Calculated properties

HfPtSi (P63mc, #186) was studied in SCAN+rVV10, where its energy of formation equals -1.22 eV/atom. Zr3FeRh2 (P4/mmm, #123) was studied in DFT-LDA (remark: doubtful: it includes the strain energy of another functional's geometry), where its energy of formation equals -0.57 eV/atom. Cu2GeS2Se (Imm2) was studied in HISS, where its shear modulus (Hill average) equals 34.64 GPa, its Young's modulus (Hill average) equals 89.69 GPa, its Poisson's ratio (Hill average) equals 0.294, its longitudinal speed of sound in a polycrystal equals 4.941 km/s, its transverse speed of sound in a polycrystal equals 2.667 km/s and its elastic Debye temperature equals 329.4 K. Within GAM, Li4CaAs2 (R-3m, #166) is found to have a hole mass (harmonic mean over directions) of 0.279 m_e. Within DFT (r2SCAN), chalcopyrite CuInS2 (I-42d) is found to have a mean lattice thermal conductivity at 300 K of 8.907 W/(m K), a lattice thermal conductivity across the c axis at 300 K of 8.607 W/(m K), a lattice thermal conductivity along the c axis at 300 K of 9.507 W/(m K) and a mean lattice thermal conductivity at 300 K with a single isotope of each element of 8.941 W/(m K). Measurements on it find a thermal conductivity of 0.037 W/(cm K) (chalcopyrite). Ga2Al2PAs3 (Fmm2, #42) was studied in WC, where its volume equals 22.3 Å³/atom. Within HSE06+BSE, alpha-ZrNCl (Pmmn, #59) is found to have a binding energy of the lowest direct exciton of 0.399 eV and an energy of the lowest bright exciton of 2.531 eV. Within DFT (r2SCAN), AgHg2GaSeS3 (Cm, #8) is found to have an energy of formation of -0.43 eV/atom. ZrNbAl4 (F-43m, #216) was studied in PBEsol+DMFT, where its largest lasting moment of a d shell in the paramagnet equals 0.088 μB, its largest instantaneous moment of a d shell equals 1.746 μB and its mass enhancement of the quasiparticles equals 1.044. HfZrSnSe6 (P312, #149) (under biaxial strain of -1.5% in the (0001) plane) was studied in vdW-DF-C09, where its lowest optical phonon at the zone centre (negative if imaginary) equals 26.17 cm⁻¹. Within DFT (r2SCAN), 15R-ZnS (under uniaxial strain of -1.5% in the [1-100] direction) (remark: without LO-TO splitting) is found to have a top optical phonon of 343 cm-1. As measured, unstrained ZnS (F-43m) has a highest zone-centre phonon of 277 cm⁻¹ (Raman scattering at room temperature). Within DFT (PBEsol), La3CuSnSe7 (P63) (-2.4% biaxial strain in the (0001) plane) (remark: without LO-TO splitting) is found to have a top optical phonon of 249 cm-1.